Calculated properties

1. Ru$_2$La$_2$GeSi (P4mm): r2SCAN+SOC electronic density of states near the Fermi level (within about 0.2 eV) 0.723 states/eV per atom
2. alpha-vanadium(V) oxide, -1.5% equibiaxial strain in (100): r2SCANh calculated direct band gap 3.286 eV; vs experiment: unstrained V2O5 (Pmmn): smallest direct gap = 2.3 eV (powder, diffuse reflectance)
3. In2AlGaN3Sb (Pm): GGA-PBEsol mean atomic volume 17 Å3/atom
4. C40 VSi2 (P6222), +1% biaxial strain in the (11-20) plane: HSE mean atomic volume 13 Å3/atom; vs experiment: unstrained VSi2 (P6422): volume = 12.82 Å³/atom (diffraction)
5. Cs$_2$SrMnBr$_6$ (cesium strontium manganese bromide) (P$\bar{3}$m1): PET-OMat-S (machine-learned potential) G$_H$ 3.48 GPa, VRH-averaged elastic modulus E 9.07 GPa, C11 12.58 GPa, C12 4.55 GPa, C13 2.92 GPa, C33 24.40 GPa
6. BeLi$_2$Br$_4$ (beryllium lithium bromide) (I$\bar{4}$2m): GGA-PBEsol mean atomic volume 26 Å3/atom
7. Ba2SrAs2 (P-3m1): HSE12 calculated direct band gap 1.414 eV, orientationally averaged effective hole mass (harmonic average) 0.407 m_e
8. BeCd4Se2Te3 (Cm): r2SCAN+rVV10 ΔE$_f$ -0.6 eV atom⁻¹
9. Si$_2$SSe$_3$ (C2): HSE calculated direct band gap 3.551 eV
10. Mg$_2$Be$_2$STe$_3$ (P$\bar{4}$m2): MACE-MPA-0 (machine-learned potential) (remark: without LO-TO splitting) highest optical phonon frequency at Γ 466 cm^-1
11. HgCdZn$_2$S$_3$Se (Pm): MACE-MPA-0 (machine-learned potential) lowest q = 0 optical phonon frequency ν$_{opt}$ (minus sign if imaginary) 30.91 cm^-1
12. AgCuIn$_2$Te$_4$ (silver copper indium telluride) (I$\bar{4}$2m), +2% equibiaxial strain in (001): GGA-PBEsol mean atomic volume 32 Å3/atom
13. K$_2$PtS$_2$ (potassium platinum sulfide) (Immm): r²SCAN maximum distance from K to its first-shell neighbors 4.128 Å
14. Al$_2$Li$_2$TeSe$_3$ (C2): PET-OMAD-S (machine-learned potential) G$_H$ 15.51 GPa, VRH-averaged elastic modulus E 40.59 GPa, maximum zone-centre vibrational frequency of the computational cell 369.1 cm^-1, formation energy referenced to the I$\bar{4}$2d phases of LiAlSe$_2$ and LiAlTe$_2$ 8.074 meV atom⁻¹, Poisson's ratio (Voigt–Reuss–Hill average) 0.308, polycrystalline longitudinal elastic wave velocity v$_l$ 3.902 km/s
15. BaSeI (Immm), cell parameters taken from BaTeI: PBEsol+D3 calculated direct band gap 2.086 eV
16. LiNaK$_2$SSe (Pmm2), (100)-plane biaxial strain: +1%, cell clamped out of plane: HSE12s calculated direct band gap 3.439 eV
17. thortveitite-type scandium pyrogermanate (C2/m), +1.5% equibiaxial strain in (100): mTASK calculated band gap E$_g$ 6.1 eV
18. Fe$_4$Y$_2$Si$_3$Ge (Amm2), -2.4% equibiaxial strain in (001): GGA-PBEsol (remark: without LO-TO splitting) highest optical phonon frequency at Γ 442 cm^-1
19. VPt2Ga (Fm-3m): LDA (remark: doubtful: the cell is unstable against strain in DFT) C11 158.9 GPa, C12 262.4 GPa, C44 41.35 GPa
20. MgCu$_2$SiO$_4$ (C2/m): HSE calculated band gap E$_g$ 2.8 eV
21. Zn$_3$Hg$_3$SeTe$_5$ (P3m1), at 1.5 gigapascals: MACE-MPA-0 (machine-learned potential) lowest q = 0 optical phonon frequency ν$_{opt}$ (minus sign if imaginary) 16.89 cm^-1
22. AlSiCN (P3m1), +2.4% biaxial strain in the (0001) plane: r²SCAN lowest q = 0 optical phonon frequency ν$_{opt}$ (minus sign if imaginary) 260.3 cm^-1, mean electronic dielectric constant ε$_∞$ 5.436, direction-averaged n(0) 2.332, birefringence n$_∥$ − n$_⊥$ relative to the optic axis -0.033
23. TiVMo$_2$N$_2$ (titanium vanadium molybdenum nitride) (Imm2): LDA mean atomic volume 11 Å3/atom
24. PbSnCd$_2$Ge$_2$P$_2$As$_2$ (P1), -1.6% equibiaxial strain in (100): GGA-PBEsol mean atomic volume 23 Å3/atom
25. Ga2B5As2Sb5 (R3m): GGA-PBEsol electronic density of states near the Fermi level (within about 0.4 eV) 0.172 states/eV per atom
26. ScBiO$_4$ (scandium bismuth oxide) (C2/c): GGA-PBEsol lowest q = 0 optical phonon frequency ν$_{opt}$ (minus sign if imaginary) 77.91 cm^-1
27. ZrNi2Zn3 (P6/mmm): r2SCAN+rVV10 ΔE$_f$ -0.4 eV atom⁻¹
28. TiZrHfTeS$_5$ (P1): r2SCAN+rVV10 orientationally averaged effective hole mass (harmonic average) 0.332 m_e
29. Bi$_2$Te$_2$O$_7$ (C2/m), ε_[100] = -1%, uniaxial: PET-MAD-S 1.6+D3(BJ) (machine-learned potential) strain energy per atom 0.602 meV atom⁻¹, applied uniaxial stress (σ > 0 for tension) -1.180 GPa
30. Ba$_2$LaZrO$_6$ (barium lanthanum zirconium oxide) (C2/m), uniaxially strained by -2.4% along [010], zero transverse strain: MACE-MPA-0 (machine-learned potential) strain energy per atom 4.483 meV atom⁻¹, applied uniaxial stress (σ > 0 for tension) -3.508 GPa
31. LiHfRhSn (F-43m): r²SCAN average κ$_L$ at room temperature 16.88 W/mK, average κ$_L$ at room temperature (isotopically pure) 18.13 W/mK
32. ScIn$_3$Ga$_2$N$_6$ (scandium indium gallium nitride) (P3m1): HSE mean atomic volume 14 Å3/atom